{"compound": "monoclinic BiSbSeTe₂", "space_group": "Cm, no. 8", "system": "nanosheet, 1 layer", "method": "PBE0@PBE", "calculated lowest direct band-gap energy E_dir [eV]": 1.923}
{"compound": "tetragonal Sc₁₂ZnIn₃", "space_group": "P4/mmm, no. 123", "system": "Sn(In) center (site 2 of 2), 1 in 6", "method": "r²SCAN+rVV10", "near-Fermi-level density of states (DOS, window half-width ≈ 0.4 eV) [states/eV per atom]": 1.384}
{"compound": "orthorhombic strontium arsenide (Sr₃As₂)", "space_group": "Immm, no. 71", "system": "(010)-oriented surface, 11.9 Å film", "method": "CHGNet 0.3.0 (machine-learned potential)", "surface energy [J m⁻²]": 0.32}
{"compound": "monoclinic ordered Hg₀.₃₇₅Zn₀.₆₂₅S", "space_group": "Pm, no. 6", "system": "v(S)⁰ center (site 2 of 8), 32-atom cell, from the pure elements", "method": "AM05", "remark": "doubtful: it includes the strain energy of another functional's geometry", "defect formation energy [eV]": 2.18}
{"compound": "(112̄0)-oriented rhombohedral ordered MgS₀.₅Te₀.₅ surface", "space_group": "R3m, no. 160", "system": "6.4 Å film", "method": "DFT-r2SCAN", "ionization potential (IP) [eV]": 5.85}
{"compound": "trigonal Nb₃TeI₇", "space_group": "P3m1, no. 156", "system": "nanosheet, 2 layers", "method": "HSE12s", "calculated lowest direct band-gap energy E_dir [eV]": 0.721}
{"compound": "Fe3Si4", "space_group": "C2/m", "method": "DFT-PBEsol", "shortest interatomic distance d_min [Å]": 2.268}
{"compound": "cubic Fe₃Ge", "space_group": "Pm3̄n, no. 223", "system": "v(Fe)⁰ center, 32-atom cell", "method": "DFT-r2SCAN", "mean outward relaxation of the nearest neighbours around the defect [Å]": -0.004, "displacement d_max of the most displaced host atom [Å]": 0.120}
{"compound": "monoclinic FeCuPd₈Pt", "space_group": "Cm, no. 8", "method": "MS1", "total magnetic moment per atom [μ_B/atom]": 0.53}
{"compound": "monoclinic Cu₂HgBr₃I", "space_group": "Cm, no. 8", "system": "v(Br)⁰ center (site 1 of 2), 35-atom cell", "method": "DFT-HSE06", "remark": "doubtful: a missing or small moment may come from starting with too little spin, or none", "calculated width of the largest electronic gap close to EF [eV]": 1.750, "calculated occupied-unoccupied gap [eV]": 0.000}
{"compound": "HgZn2SeTe2", "space_group": "P1", "method": "DFT-r2SCAN", "calculated width of the largest electronic gap close to EF [eV]": 0.292, "calculated occupied-unoccupied gap [eV]": 0.292}
{"compound": "(101̄0)-oriented trigonal Rb₂AgCoCl₆ surface", "space_group": "P3̄m1, no. 164", "system": "11.8 Å film", "method": "DFT-r2SCAN", "ionization potential (IP) [eV]": 5.16}
{"compound": "monoclinic K₂Sn₂S₅", "space_group": "C2/c, no. 15", "system": "Se(S) center (site 1 of 3), 1 in 20", "method": "DFT-PBEsol", "remark": "doubtful: it includes the strain energy of another functional's geometry", "substitution energy [eV]": 0.06}
{"compound": "tetragonal TaNb₁₄Rh", "space_group": "P4/mmm, no. 123", "system": "v(Nb)⁰ center (site 1 of 5), 32-atom cell", "method": "r²SCAN+rVV10", "near-Fermi-level density of states (DOS, window half-width ≈ 0.4 eV) [states/eV per atom]": 1.099}
{"compound": "cubic ZrIrPdAl", "space_group": "F4̄3m, no. 216", "method": "OFR2", "calculated VBM–CBM gap [eV]": 0.00}
{"compound": "monoclinic SrCeI₄", "space_group": "C2/c, no. 15", "method": "DFT-PBEsol", "volume per atom [A^3/atom]": 37.1, "experiment": "volume = 38.24 Å³/atom (diffraction)"}
{"compound": "(100)-oriented orthorhombic K₂TiF₅ surface", "space_group": "Immm, no. 71", "system": "8.0 Å film", "method": "DFT-HSE06", "total magnetic moment per atom [μ_B/atom]": 0.12}
{"compound": "monoclinic Cd₃Hg₄STe₆", "space_group": "Cm, no. 8", "method": "optPBE-vdW", "remark": "doubtful: it includes the strain energy of another functional's geometry", "formation enthalpy [eV/atom]": -0.23}
{"compound": "monoclinic Ga₃SeS₂", "space_group": "Cm, no. 8", "system": "nanosheet, 2 layers", "method": "HSE06+D3(BJ)", "me* [m₀]": 0.20}
{"compound": "(112̄0)-oriented zirconium carbosulfide MAX phase surface", "space_group": "P6₃/mmc, no. 194", "system": "8.5 Å film", "method": "DFT (LDA)", "remark": "doubtful: it includes the strain energy of another functional's geometry", "surface energy [J m⁻²]": 2.65}
{"compound": "(010)-oriented orthorhombic Ag₂SbS₃ surface", "space_group": "Imm2, no. 44", "system": "11.8 Å film", "method": "r²SCAN+SOC", "remark": "doubtful: the cell's symmetry or starting geometry may have kept it from a lower structure", "near-Fermi-level density of states (DOS, window half-width ≈ 0.2 eV) [states/eV per atom]": 0.196}
{"compound": "cubic MoMn₂Al", "space_group": "Fm3̄m, no. 225", "system": "Mn(Mo)⁰ center, 32-atom cell, from the pure elements", "method": "DFT-r2SCAN", "remark": "doubtful: the run may have ended in a false, metastable or unconverged electronic or spin state", "defect formation energy [eV]": 0.38}
{"compound": "MgV₅Ru₆", "system": "(001) slab, about 13 Å thick ({110} on the underlying cubic axes)", "method": "DFT-r2SCAN", "near-Fermi-level density of states (DOS, window half-width ≈ 0.2 eV) [states/eV per atom]": 0.815}
{"compound": "Ta3NbSn2O12", "space_group": "P1", "method": "AM05", "remark": "doubtful: it includes the strain energy of another functional's geometry", "Ta₂SnO₆–Nb₂SnO₆ mixing energy (C2/c endmembers as reference) [meV/atom]": 0.063}
{"compound": "tetragonal MgHf₂Ga₉", "space_group": "P4/mmm, no. 123", "system": "Zr(Hf) center, 1 in 8", "method": "DFT-PBEsol", "substitution energy [eV]": -0.43}
{"compound": "rhombohedral Mg₂In₃", "space_group": "R3̄m, no. 166", "method": "HISS", "calculated VBM–CBM gap [eV]": 0.00}
{"compound": "trigonal La₃Rh₂CuIn₃", "space_group": "P31m, no. 157", "system": "In(La)⁰ center, 27-atom cell", "method": "DFT-r2SCAN", "mean outward relaxation of the nearest neighbours around the defect [Å]": -0.086, "displacement d_max of the most displaced host atom [Å]": 0.215}
{"compound": "tetragonal In₃Sn", "space_group": "P4/mmm, no. 123", "system": "Ga(Sn) center, 1 in 8", "method": "DFT-PBEsol", "average nearest-neighbor distance at the 12-coordinate dopant site [Å]": 3.263, "change in cell volume per atom [%]": -1.378}
{"compound": "orthorhombic HfZr₂CoNi₂Al₃", "space_group": "Amm2, no. 38", "method": "HISS", "volume per atom [A^3/atom]": 15.4}
{"compound": "(112̄0)-oriented rhombohedral MgSc₂Se surface", "space_group": "R3̄m, no. 166", "system": "9.0 Å film", "method": "DFT-PBEsol", "electron work function [eV]": 3.24}
{"compound": "FrLuSe2", "space_group": "R-3m", "system": "(11-20) surface, 8.2 Å film", "method": "r²SCAN+rVV10", "ionization potential (IP) [eV]": 4.38}
{"compound": "tetragonal CoNiAgAl₃", "space_group": "I4/mmm, no. 139", "method": "DFT-r2SCAN", "near-Fermi-level density of states (DOS, window half-width ≈ 0.4 eV) [states/eV per atom]": 0.500, "Voigt–Reuss–Hill shear modulus [GPa]": 57.99, "Hill-averaged Young's modulus [GPa]": 153.6, "Co₂AgAl₃–Ni₂AgAl₃ mixing energy (P4/mmm endmembers as reference) [meV/atom]": 21.90, "ν_VRH": 0.324, "polycrystalline longitudinal elastic wave velocity vl [km/s]": 5.859}